Ga4AlAs3Sb2 (Imm2), +0.75% biaxial strain in the (100) plane; HSE06; calculated band-gap energy 0.88 eV
KLaO2 (P63/mmc); DD-r2SCANH; calculated band-gap energy 6.43 eV
Sn<sub>3</sub>Hf<sub>2</sub>Te<sub>10</sub> (P-3m1, trigonal), -1% isotropic strain within the (0001) plane; rev-vdW-DF2; calculated band-gap energy 0.00 eV
TaSi<sub>3</sub>C<sub>4</sub> (Amm2, orthorhombic); HSE06; calculated band-gap energy 0.00 eV
IrRbCsCl<sub>4</sub>Br<sub>2</sub> (I-4m2, tetragonal), under biaxial strain of +3.6% in the (001) plane, other dimensions fixed; AM05; calculated band-gap energy 0.00 eV
Sn<sub>2</sub>PbBaO<sub>6</sub> (Amm2, orthorhombic), +0.5% isotropic strain within the (001) plane; r2SCAN; calculated band-gap energy 1.79 eV
ZrHg2Sb (I-4m2); SCAN+rVV10; calculated band-gap energy 0.00 eV
Na2IrF6 (P-31m), at 2.5 GPa; HSE06; calculated band-gap energy 2.05 eV
Ti2HgBr4 (C2/m); rSCAN; calculated band-gap energy 0.25 eV
SnHgCu<sub>2</sub>S<sub>4</sub> (I-42m, tetragonal), -1.5% uniaxial deformation along [100]; HSE06; calculated band-gap energy 0.77 eV; vs experiment: unstrained SnHgCu2S4 (I-42m): band gap = 0.9 eV (powder, diffuse reflectance)
PdGe<sub>2</sub> (Cmce, orthorhombic); HSE06; calculated band-gap energy 0.00 eV
C<sub>9</sub>H<sub>8</sub>ClNO<sub>3</sub> (P-1, triclinic); HSE06+D3; calculated band-gap energy 4.33 eV
C15 Co<sub>2</sub>Nb; LDA; calculated band-gap energy 0.00 eV; vs experiment: band gap = 0 eV (MgCu2 type, a metal, no gap)
ordered Sc<sub>0.25</sub>In<sub>0.25</sub>Al<sub>0.5</sub>N (C2/m, monoclinic); DD-r2SCANH; calculated band-gap energy 3.35 eV
Ga<sub>5</sub>Cd<sub>3</sub>Mg (Fmm2, orthorhombic); r2SCAN-L; calculated band-gap energy 0.00 eV
ZnRh<sub>3</sub> (Imm2, orthorhombic), +0.75% isotropic strain within the (100) plane; v2-sregTM; calculated band-gap energy 0.00 eV
NiMnSeS (Pmm2, orthorhombic), -1% uniaxial deformation along [010]; r2SCAN+rVV10; calculated band-gap energy 0.00 eV
Fe13Ir3 (P4/mmm); PBEsol+DMFT; calculated band-gap energy 0.00 eV
AlSc<sub>3</sub>O (Pm-3m, cubic); WC; calculated band-gap energy 0.00 eV
SnTe<sub>2</sub> (R-3m, rhombohedral); r2SCAN+D3(BJ); calculated band-gap energy 0.00 eV
Ba2Cu2AsSbF2 (P4mm); PBEsol+U; calculated band-gap energy 0.00 eV
Pb<sub>3</sub>ZnPd<sub>4</sub>Sr<sub>2</sub> (P-4m2, tetragonal); r2SCAN; calculated band-gap energy 0.00 eV
Li4Bi2Al2Se3S5 (P1); TASK; calculated band-gap energy 2.14 eV
Ag<sub>2</sub>MgSiTeSe<sub>3</sub> (Cm, monoclinic); WC; calculated band-gap energy 0.46 eV
BeTl2GeTe4 (I-42m), I-42m order with 33% unlike pairs; HSE06; calculated band-gap energy 0.00 eV
Pb<sub>4</sub>H<sub>6</sub>Cl<sub>10</sub>Si<sub>4</sub> (P-1, triclinic), external pressure of 1.5 GPa; HSE06+D3; calculated band-gap energy 2.92 eV
SnCu<sub>2</sub>P<sub>2</sub> (P-3m1, trigonal); LDA; calculated band-gap energy 0.00 eV
C12H8N2O4 (P-1), at 2 GPa; r2SCAN+D4; calculated band-gap energy 2.44 eV
CuIr<sub>4</sub>MnGe<sub>2</sub> (P4/mmm, tetragonal); r2SCAN (remark: not the ground state); calculated band-gap energy 0.00 eV
CS<sub>2</sub> (P4<sub>2</sub>/mnm, tetragonal), external pressure of 1 GPa; HISS; calculated band-gap energy 3.68 eV
PdCaF<sub>5</sub> (Immm, orthorhombic); PBEsol+DMFT; calculated band-gap energy 0.00 eV
GaIrRuCr (R3m, rhombohedral), +2% uniaxial deformation along [1-100]; PBEsol; calculated band-gap energy 0.00 eV